DFT results

tetragonal AlPO4 [I-4] was studied in HSE06@PBE, where its theoretical band gap equals 7.56 eV. As measured, AlPO4 (phase not stated) has an optical gap of 8.1 eV.
Within rev-vdW-DF2, selenium incorporated on the arsenic sublattice (next to 6 Na and 3 Sr) in hexagonal NaSrAs [P-62m] (on 1 of 9 sublattice sites) (remark: doubtful: it includes the strain energy of another functional's geometry) is found to have a substitution energy of -0.31 eV.
A neutral selenium-on-gallium antisite (site 6 of 6) in monoclinic Ga6TeSe5 [Cm] (36 atoms/cell) was studied in PBE+D3(BJ), where its mean outward shift of the defect site's first shell of neighbours equals 0.147 Å and its largest shift of a host atom equals 0.485 Å.
orthorhombic ScMgAlO4 [Imma] was studied in LDA, where its volume equals 10.4 Å³ per atom.
monoclinic SnSi7C8 [Pm] was studied in LAK, where its theoretical widest gap near the Fermi level equals 2.304 eV and its theoretical gap between filled and empty levels equals 2.304 eV.
Neutral interstitial ruthenium in face-centered cubic Ru (36 atoms/cell) was studied in r²SCAN, where its density of states within about 0.4 eV of the Fermi level equals 0.948 states/eV per atom.
corundum-type In2O3 [R-3c] was studied in PW91, where its theoretical band gap equals 1.20 eV. As measured, it has a band gap of 3.0 eV (corundum type, approximate).
Within GGA-PBE, hexagonal Ni3Sn [P6_3/mmc] (remark: doubtful) is found to have a density of states within about 0.2 eV of the Fermi level of 0.581 states/eV per atom.
Within HSE, a rhombohedral GaAl3Sb4(11-20) slab [R3m] (slab thickness = 6.5 Å) (remark: doubtful: the step to a band edge, which was taken from another method's bands, may not hold here) is found to have an ionization energy of 5.21 eV.
Within LDA, a monoclinic Li2TaNbN4(010) slab [C2/m] (slab thickness = 7.6 Å) is found to have a theoretical smallest direct gap of 0.490 eV.
Within MACE-MPA-0+D3(BJ) (machine-learned potential), a neutral oxygen vacancy in tausonite (SrTiO3) (40-atom supercell, referenced to the pure elements) is found to have a formation energy of 5.13 eV.
an orthorhombic CrTaO4(010) slab [Cmmm] (slab thickness = 6.6 Å) was studied in GGA-PBE, where its ionization energy equals 4.95 eV.
rhombohedral Ge4SnSiN8 [R3m] was studied in r²SCAN, where its hole mass (harmonic mean over directions) equals 0.735 m_e.
Manganese incorporated on the lithium sublattice (site 1 of 2) in β-Li3PO4 (8.33% Mn-doped) was studied in r²SCAN, where its lattice constant a equals 6.186 Å, its lattice constant b equals 5.241 Å, its lattice constant c equals 4.856 Å, its mean distance from the doped site to its 4 nearest neighbours equals 2.127 Å and its change in volume per atom equals 3.334 %.
perovskite YTiO3 was studied in GGA-PBE, where its lattice constant a equals 5.708 Å, its lattice constant b equals 7.679 Å, its lattice constant c equals 5.327 Å, its density equals 5.256 g/cm³, its mean distance to the nearest neighbour equals 2.084 Å and its mean distance from Ti to its 6 nearest neighbours equals 2.048 Å. In the lab, YTiO3 (Pnma) shows a = 5.679 Å (293 K, diffraction, on the paper's own axes).
a theta-Al2O3(001) slab (slab thickness = 16.5 Å) was studied in r²SCAN, where its electron affinity equals 3.17 eV. When Al2O3 (amorphous) is measured, the electron affinity is 3 eV.
Within GGA-PBE, a trigonal TaMoN2(10-10) slab [P-3m1] (slab thickness = 5.0 Å) is found to have a mean distance to the nearest neighbour of 2.121 Å, a distance between the film's outermost nuclei of 3.775 Å and a shortest distance between two atoms of 2.108 Å.
Within GGA-PBEsol, rhombohedral InGaS3 [R32] is found to have a bulk modulus of 87 GPa.
Within GGA-PBE, Si substituting for Bi (site 2 of 2) in Bi2VAsO8 [C2] (1 in 4) is found to have a mean distance from the doped site to its 8 nearest neighbours of 2.397 Å and a change in volume per atom of 2.492 %.
Within GGA-PBEsol, a β-Co(001) slab (slab thickness = 8.7 Å) is found to have a mean distance to the nearest neighbour of 2.426 Å, a distance between the film's outermost nuclei of 6.867 Å and a shortest distance between two atoms of 2.418 Å.
Ag5HgSn2 [Pm] was studied in PET-OMat-S (machine-learned potential), where its shear modulus (Hill average) equals 12.93 GPa, its Young's modulus (Hill average) equals 36.30 GPa and its Poisson's ratio (Hill average) equals 0.404.
An isolated sheet of rhombohedral ZnGeBr6 [R3] (number of layers: 1) was studied in PBEsol+D3, where its ionization energy equals 6.79 eV.
Within PET-OMAD-S (machine-learned potential), a monoclinic AuIn2Sb2(001) slab [P2/c] (slab thickness = 11.4 Å) is found to have a surface energy of 0.47 J/m².
beta-Pt2Si was studied in r²SCAN, where its volume equals 14.6 Å³ per atom. As measured, Pt2Si (I4/mmm) has a volume of 15.49 Å³/atom (diffraction).